First-principles data

r2SCAN meta-GGA predicts that FeV$_{2}$ (I4/mmm, tetragonal) has a nearest-neighbour V–Fe distance of 2.54 angstrom.
r2SCAN meta-GGA gives CuLi$_{2}$SiO$_{4}$ (I$\bar{4}$2m, tetragonal) a m$_{n}$* parallel to the (001) plane of 11 m₀ and a m$_{e}$* along c of 18 m₀.
r2SCAN+rVV10 gives AgHBr (Fmmm) a volume of 21.6 Å³ per atom.
r2SCAN+U+rVV10 gives ScNiCsBr$_{6}$ (P312, trigonal) a volume of 35.2 Å³ per atom.
r2SCAN meta-GGA gives AlCrVC (P$\bar{6}$m2, hexagonal) an average V Bader charge of 1.02 e, an average Cr Bader charge of 0.64 e, an average Al Bader charge of -0.01 e and an average C Bader charge of -1.65 e.
r2SCAN meta-GGA gives HgCo$_{2}$Gd$_{2}$ (Cmmm, orthorhombic) an avg. Bader vol. (Gd) of 18.7 Å^3, an avg. Bader vol. (Co) of 17.9 Å^3 and an avg. Bader vol. (Hg) of 31.6 Å^3.
r2SCAN meta-GGA predicts that K$_{2}$(H$_{6}$TeO$_{6}$)(NO$_{3}$)$_{2}$·2H$_{2}$O (P2$_{1}$/c, monoclinic) has an electric field gradient (EFG) V$_{zz}$ at potassium nuclei of 0.69 ×10²¹ V/m², an EFG asymmetry parameter η at the K site of 0.64, a magnitude of C$_{Q}$(K) of 1.01 MHz, a maximum potassium nuclear quadrupole resonance (NQR) frequency of 0.540 MHz, an electric field gradient (EFG) V$_{zz}$ at nitrogen nuclei of 0.42 ×10²¹ V/m² and an EFG asymmetry parameter η at the N site of 0.39.
r2SCAN+rVV10 gives PdCdRbBr$_{6}$ (C2, monoclinic) a formation energy from the elements of -0.90 eV atom⁻¹.
r2SCAN+rVV10 gives Pb$_{3}$Cs$_{4}$Cl$_{10}$ (I4/mmm, tetragonal) a calculated direct band gap with SOC of 1.52 eV.
r2SCAN meta-GGA predicts that NpLiNaS$_{3}$ (P2$_{1}$/m, monoclinic) has a nearest-neighbour Li–S distance of 2.56 angstrom, a nearest-neighbour Np–S distance of 2.58 angstrom and a nearest-neighbour Na–S distance of 2.81 angstrom.
r2SCAN meta-GGA gives NiCrSi (P$\bar{6}$2m, hexagonal) a bare plasma frequency ω$_{pl}$ of 1.80 eV, an rms band velocity at the Fermi level of 2.03 ×10⁵ m/s, an electrical resistivity times electron MFP of 34.9 ×10⁻¹⁶ Ω m², a lowest plasma frequency ω$_{p}$ of 1.11 eV, a max. plasma freq. of 2.70 eV and an electrical resistivity times electron mean free path (ρ·λ) for transport along the best axis of 18.4 ×10⁻¹⁶ Ω m².
r2SCAN meta-GGA gives KCuH$_{2}$Se$_{2}$O$_{6}$Br (P2/c, monoclinic) a formation energy from the elements of -1.04 eV atom⁻¹.
r2SCAN+U+rVV10 predicts that CrF$_{5}$ (chromium pentafluoride) (C2/c, monoclinic) has a depth of the opposite-spin VBM below the overall VBM of 1.20 eV and a fully spin-polarised energy range at the bottom of the conduction band of 0.87 eV.
r2SCAN+rVV10 gives Y8PTe3Se3 (R-3m) a density of electronic states at ε$_{F}$ of 0.34 per eV per atom.
r2SCAN+U+rVV10 predicts that RbAg2CrCl8 (P-1) has a formation energy from the elements of -1.08 eV atom⁻¹.
r2SCAN meta-GGA gives EuIrSi3 (I4mm) a log-log slope of magnetic moment versus volume of 0.01 and a B of 121 GPa.
r2SCAN meta-GGA gives C$_{14}$H$_{12}$N$_{2}$O$_{3}$ (Cc, monoclinic) a r2SCAN-calculated gap in the absence of spin-orbit effects of 2.03 eV.
r2SCAN+U shifted to the HSE06 gap gives CoSmB$_{5}$O$_{10}$ (P2$_{1}$/c, monoclinic) a zero-frequency electronic refractive index of 1.76, an ε$_{∞}$ of 3.09, a n(589 nm) of 1.77, an optical birefringence (λ → ∞) of 0.039, a Δn(589 nm) of 0.041 and an Abbe no. of 69.
r2SCAN+rVV10 shifted to the HSE06 gap gives RuTl$_{2}$Br$_{6}$ (C2/m, monoclinic) a zero-frequency electronic refractive index of 2.49, an ε$_{∞}$ of 6.20, a n(589 nm) of 3.09, an optical birefringence (λ → ∞) of 0.106, a Δn(589 nm) of 0.380 and a direct optical absorption onset E$_{onset}$ at 1 μm⁻¹ of 1.49 eV.
r2SCAN meta-GGA gives GaKH$_{2}$ (Cmcm, orthorhombic) a volume of 18.0 Å³ per atom.
r2SCAN meta-GGA gives Ba2PbWO6 (C2/m) a formation energy from the elements of -2.55 eV atom⁻¹.
r2SCAN+U+rVV10 predicts that InMnPb$_{2}$Br$_{8}$ (P2/m, monoclinic) has a magnetic moment per atom of 0.00 μ_B/atom.
r2SCAN meta-GGA predicts that V$_{2}$Al$_{2}$Rb$_{2}$O$_{9}$ (P$\bar{1}$, triclinic) has a hole effective mass at 7° from the b axis of 6.1 m₀, a hole effective mass at 4° from the c* axis of 12 m₀ and a m$_{h}$ at 13° to [100] of 19 m₀.
r2SCAN meta-GGA predicts that In$_{3}$Pt$_{4}$CaBa$_{2}$ (P$\bar{4}$m2, tetragonal) has a 400–700 nm absorption cross section per volume of a sphere in water in the small-particle limit of 26 μm²/μm³ and a 700–1350 nm absorption cross section per volume of a sphere in water in the small-particle limit of 7.0 μm²/μm³.
r2SCAN+rVV10 gives AuAsTe (Ima2, orthorhombic) a CIE L* of 76, an a* coordinate in CIELAB color space of 2, a colour coordinate b* of -5 and a metric chroma C*$_{ab}$ of 5.
r2SCAN meta-GGA gives Ga$_{4}$RuNiY$_{2}$ (Amm2, orthorhombic) a 400–700 nm absorption cross section per volume of a sphere in water in the small-particle limit of 17 μm²/μm³ and a 700–1350 nm absorption cross section per volume of a sphere in water in the small-particle limit of 6.1 μm²/μm³.
r2SCAN meta-GGA predicts that K$_{3}$CmV$_{2}$O$_{8}$ (P2$_{1}$/m, monoclinic) has a size of the spin moment μ$_{S}$ per curium atom with spin-orbit interaction included of 6.20 μB.
r2SCAN meta-GGA gives Sr2RhZn2 (C2/m) a rigidity modulus of 17.5 GPa, a Young's modulus of elasticity of 45.7 GPa, a Poisson ratio of 0.30, a mass density of 5.31 g/cm³, a B of 37.8 GPa and a Ranganathan–Ostoja-Starzewski anisotropy index of 0.44.
r2SCAN meta-GGA gives RuNdGe (P4/nmm, tetragonal) an electric field gradient (EFG) V$_{zz}$ at ruthenium nuclei of 3.35 ×10²¹ V/m², an EFG asymmetry parameter η at the Ru site of 0.00, a magnitude of C$_{Q}$(Ru) of 37.3 MHz, a maximum ruthenium nuclear quadrupole resonance (NQR) frequency of 11.2 MHz, an electric field gradient (EFG) V$_{zz}$ at germanium nuclei of -0.86 ×10²¹ V/m² and an EFG asymmetry parameter η at the Ge site of 0.00.
r2SCAN meta-GGA gives SnAuSr (P$\bar{6}$m2, hexagonal) a volume of 27.3 Å³ per atom. Experimentally, SnAuSr (Pnma) has a volume of 25.91 Å³/atom (diffraction).
r2SCAN + spin-orbit coupling predicts that Sn$_{2}$Cs$_{3}$GeBr$_{9}$ (P$\bar{3}$m1, trigonal) has a SOC-induced valence-band spin splitting of 0.00 meV, a valence-band linear Rashba/Dresselhaus spin-splitting coefficient of 0.00 eV Å, a conduction-band spin-orbit splitting Δ$_{SO}$ of 0.41 eV, an energy separation of the spin-split conduction bands of 0.00 meV and a linear spin-splitting coefficient of the conduction band of 0.00 eV Å.
r2SCAN+U predicts that Fe$_{3}$Mn$_{3}$BaO$_{11}$ (Cmcm, orthorhombic) has an electric field gradient (EFG) V$_{zz}$ at barium nuclei of -9.21 ×10²¹ V/m², an EFG asymmetry parameter η at the Ba site of 0.09, a magnitude of C$_{Q}$(Ba) of 52.6 MHz and a maximum barium nuclear quadrupole resonance (NQR) frequency of 26.3 MHz.